Computed values

We ran DFT (PBE) on In4(P2S6)3 (P21/c, #14) and found that its calculated band gap is 1.4 eV. We ran HSE06 hybrid DFT on antiferroelectric orthorhombic sodium niobate (Pbcm, #57) and found that its calculated band gap is 3.8 eV. Measurements on it find a band gap of 3.4 eV (approximate typical value). We ran HSE06 hybrid DFT on cubic barium zirconate (Pm-3m, #221) and found that its calculated band gap is 4.7 eV. Experimentally, it has a band gap of 4.97 eV (powder, 295 K, diffuse reflectance). We ran CAM-B3LYP on gadolinium iron borate (R32, #155) (lattice parameters and atomic positions from r2SCAN+U) and found that its calculated band gap is 6.9 eV. We ran HSEsol on barium yttrium indium selenide (Ba2YInSe5) (Cmc21, #36) and found that its calculated band gap is 2.0 eV. As measured, it has a band gap of 2.31 eV (powder, diffuse reflectance). We ran RPBE on cobalt triantimonide skutterudite and found that its calculated band gap is 0.1 eV. Experimentally, it has a band gap of 0.23 eV (skutterudite). We ran HSE06 hybrid DFT on spinel ZnCr2S4 (Fd-3m) and found that its calculated band gap is 1.7 eV. We ran DFT-LDA on NiCO3 (R-3c) and found that its calculated band gap is 1.2 eV. We ran AM05 on SnP2S6 (R3) (remark: it relaxed far from the starting structure) and found that its calculated band gap is 1.5 eV. Measurements on it find a band gap of 2.3 eV (layered rhombohedral R3, single crystal, UV-Vis-NIR transmission). When cubic vacancy-ordered double perovskite rubidium hexaiodotellurate (structure from r2SCAN with the rVV10 vdW correction) is calculated with mBJ, the calculated band gap is 1.6 eV. As measured, Rb2TeI6 (P4/mnc) has an optical gap of 1.46 eV (300 K, diffuse reflectance). When antifluorite K2Se (Fm-3m) is calculated with DFT (PBEsol), the calculated band gap is 2.1 eV. We ran B3LYP on cesium mercury iodide (Cs2Hg3I8) (Cm, #8) (remark: it relaxed far from the starting structure) and found that its calculated band gap is 3.1 eV. We ran G0W0@PBE on bixbyite scandia (at the r²SCAN equilibrium geometry) and found that its calculated band gap is 6.3 eV. Experiment gives Sc2O3 (Ia-3) a band gap of 5.7 eV. When dolerophanite (copper oxysulfate) is calculated with SCAN, the calculated band gap is 1.2 eV. We ran PBEsol+DMFT at 600 K, paramagnetic on Na2MnGe2Se6 (I4/mcm) (on the r2SCAN+rVV10 structure) and found that its calculated band gap is 1.9 eV. As measured, it has an optical gap of 1.93 eV (an indirect gap, at an unstated temperature, by UV-vis-NIR spectroscopy). When manganese orthosilicate (Pnma, #62) is calculated with RPBE, the calculated band gap is 1.6 eV. When CuFeSe2 (P-42m) is calculated with rev-vdW-DF2, the calculated band gap is 0.2 eV. When magnesium oxide (Fm-3m, #225) is calculated with HSE06 hybrid DFT, the calculated band gap is 6.6 eV. In experiments on it, the band gap is 7.7 eV (direct, optical). We ran G0W0@r2SCAN on niobium pentabromide (P-1, #2) (structure from r2SCAN with the rVV10 vdW correction) and found that its calculated band gap is 3.0 eV. Measurements on NbBr5 (phase not stated) find a band gap of 2.0 eV. We ran HSE06 hybrid DFT on Li2SO4·H2O (P21, #4) and found that its calculated band gap is 7.6 eV. We ran r2SCAN0 on thallium copper tin sulfide (Tl2Cu2SnS4) (Ibam, #72) (at the r²SCAN equilibrium geometry) and found that its calculated band gap is 1.9 eV. When it is measured, the band gap is 1.4 eV (powder). We ran HSE06+D3 on rubidium lead bromide (RbPb2Br5) (I4/mcm, #140) and found that its calculated band gap is 3.8 eV. Experimentally, RbPb2Br5 (I4/mcm) has an optical gap of 3.51 eV (tetragonal layered, powder, optical absorption spectroscopy). We ran G0W0@HSE06 on cesium yttrium zinc selenide (CsYZnSe3) (Cmcm, #63) (structure from r2SCAN with the rVV10 vdW correction) and found that its calculated band gap is 4.0 eV. In the lab, CsYZnSe3 (Cmcm) shows a band gap of 2.29 eV (orthorhombic, single crystal, (001) face). We ran HSE06+D3 on Na6Si3OS8 (P21/c, #14) and found that its calculated band gap is 4.9 eV. As measured, Na6Si3OS8 (monoclinic) has a band gap of 3.57 eV.